MnSb2O6 (P-31m), Bi substituting for Sb, 25% Bi by LDA+SOC (remark: doubtful) → calculated widest DOS gap near the Fermi level EF 0.302 eV; vs experiment: MnSb2O6 (P321): band gap = 1.78 eV (nanostructure, photoacoustic spectroscopy)
tetragonal Al9Cu2Ir (P4/mmm, No. 123), neutral vacant copper site (VCu), relative to the pure elements, supercell of 48 atoms by r²SCAN → formation energy 0.8 eV
rhombohedral WIr3ZrHf (R3m, No. 160) by MACE-MPA-0 (machine-learned potential) → shear modulus (VRH average) 100.7 GPa, Young's modulus E in the Hill approximation 266.9 GPa, highest Gamma-point phonon wavenumber of the calculated cell 227.7 cm-1, Poisson's ratio (Hill) 0.326, polycrystalline longitudinal elastic wave velocity vl 4.852 km s⁻¹, transverse acoustic velocity vT in polycrystalline form 2.466 km s⁻¹
hexagonal Pb6SeS5 (P-62m, No. 189) by MACE-MPA-0 (machine-learned potential) (remark: doubtful: the cell and its end members may not have kept one structure) → energy of mixing ΔE_mix (reference states: PbS and PbSe, both in space group P63/mmc) -0.454 meV atom⁻¹
tetragonal Cu4ScY5 (P4/mmm, No. 123) by PET-OMat-S (machine-learned potential) → shear modulus (VRH average) 29.15 GPa, Young's modulus E in the Hill approximation 75.15 GPa, single-crystal elastic constant C11 99.39 GPa, single-crystal elastic constant C12 41.94 GPa, single-crystal elastic constant C13 44.48 GPa, single-crystal elastic constant C33 76.85 GPa
rhombohedral Zn2AgSc4Mg (11-20) (R-3m, No. 166), 4.8 Å thick film by HSE06 → electron work function 3.8 eV
tetragonal CuUBa2O6 (100) (I4/m, No. 87), 8.5 Å thick film by PBEsol → magnetization M 0.1 μB per atom
rhombohedral Pb3Mg2S3Se2 (11-20) (R-3m, No. 166), 8.0 Å thick film by PBEsol → electron affinity 3.4 eV
monoclinic lead dioxide (PbO2) (C2/m, No. 12) by r2SCAN+rVV10 (remark: doubtful: the gap is so narrow that the bands may be crossed or inverted) → calculated bandgap 0.1 eV; vs experiment: PbO2 (β, P42/mnm): optical gap = 1.7 eV
orthorhombic SnAg5Sc6 (001) (Immm, No. 71), 7.2 Å thick film by r²SCAN → electron work function 3.7 eV
monoclinic Hf3BSe3 (P21/m, No. 11), neutral antisite boron on the selenium sublattice (BSe) (5-fold site), relative to the pure elements, supercell of 28 atoms by HSE06 (remark: doubtful: it includes the strain energy of another functional's geometry) → formation energy 4.7 eV
tetragonal Zr2ScMg (110) (P4mm, No. 99), 8.9 Å thick film by HSE03 → N(E) within ~0.2 eV of EF 1.243 states/eV per atom
tetragonal Co2TaTi (110) (P4/mmm, No. 123), 8.0 Å thick film by PBEsol → calculated bandgap 0.0 eV
chalcopyrite cadmium tin phosphide, tellurium on the cadmium site (TeCd), sublattice concentration 1/8 by LC-ωPBE → calculated widest DOS gap near the Fermi level EF 5.284 eV, calculated gap between the highest occupied and lowest unoccupied levels 5.284 eV; vs experiment: undoped CdSnP2 (chalcopyrite, I-42d): band gap = 1.17 eV (direct, lowest interband transition A)
monoclinic BiSn3In3Cu4Sb (Pm, No. 6) by r²SCAN → formation enthalpy 0.0 eV per atom
Mg4ZnSe5 (I-4m2) by HSE06 → calculated minimum vertical band gap 3.273 eV
wolframite-type nickel molybdate, iron on the nickel site (FeNi), sublattice concentration 1/4 by r2SCAN+rVV10 (remark: not the ground state) → total spin moment ms of the cell 10 Bohr magnetons, largest local spin magnetic moment μ_spin 3.716 Bohr magnetons
tetragonal SnMg4Sb (101) (P4/mmm, No. 123), 7.8 Å thick film by HSE06 → N(E) within ~0.2 eV of EF 0.152 states/eV per atom
SnSe (P21/m), sheet, 1 layer by HISS (remark: doubtful: the cells may differ in a second way, such as a distortion that only some of them made, so their differences needn't come from the stated change) → valence band maximum below the vacuum level 4.7 eV; vs experiment: SnSe (orthorhombic (GeS-type, Pnma)): ionisation energy = 4.92 eV ((100) face, XPS secondary cut-off)
L11 PtCu (R-3m), Ti substituting for Cu, 1 in 16 by r²SCAN → N(E) within ~0.4 eV of EF 0.471 states/eV per atom
GdAl, (110) film, about 8 Å thick, with In for the outermost Al by PBEsol → magnetization M 3.8 μB per atom
monoclinic Ni2Pt6Nb (100) (C2/m, No. 12), 5.5 Å thick film by HSE12s (remark: doubtful: it includes the strain energy of another functional's geometry) → γ_surf 1.8 J/m2
gamma-lithium thiophosphate, iodine on the sulfur site (IS) (site 2 of 3), sublattice concentration 1/16 by rMS-RPBEl → total spin moment ms of the cell 1 Bohr magnetons, largest local spin magnetic moment μ_spin 0.261 Bohr magnetons
orthorhombic CoMnGe (Cmcm, No. 63) by PBEsol+DMFT → largest long-lived d-shell local moment in the paramagnetic state 3.142 Bohr magnetons, largest instantaneous d-shell moment m_inst 3.382 Bohr magnetons
tetragonal Cd5S4Se (I-4, No. 82) by r²SCAN → average electron effective mass 0.14 m0
rhombohedral Mo3Ti2 (11-20) (R-3m, No. 166), 13.2 Å thick film by PBEsol → γ_surf 2.6 J/m2
orthorhombic Mo2V2Ge3Si5 (Amm2, No. 38), tungsten on the vanadium site (W_V) (next to 3 Ge and 7 Si), sublattice concentration 1/6 by PBEsol → ΔE_sub 0.3 eV
hexagonal GaTi6Si (P-6m2, No. 187), neutral antisite gallium on the titanium sublattice (GaTi) (site 1 of 2), relative to the pure elements, supercell of 24 atoms by MACE-MPA-0 (machine-learned potential) → formation energy -0.1 eV
Ag2IrF6 (P-31m), Pb substituting for Ag, 16.7% Pb by r²SCAN → a 5.557 Å, lattice parameter c 4.973 Å, mean distance between the dopant and its 6 nearest neighbours 2.455 Å, relative change in volume per atom 0.530 %
reidite (zirconium silicate), chromium on the zirconium site (CrZr), sublattice concentration 1/8 by HSE12s (remark: doubtful) → calculated widest DOS gap near the Fermi level EF 1.595 eV; vs experiment: undoped ZrSiO4 (phase not stated): band gap = 6.5 eV (approximate)
SnGeTe2 (Pmc21), sheet, 1 layer by r2SCAN+rVV10 → calculated minimum vertical band gap 1.054 eV
cubic zirconium vanadate (Pa-3, No. 205) by DD-r2SCANH → calculated widest DOS gap near the Fermi level EF 5.176 eV, calculated gap between the highest occupied and lowest unoccupied levels 5.176 eV; vs experiment: optical gap = 2.05 eV (ceramic, 298 K, UV-vis absorption)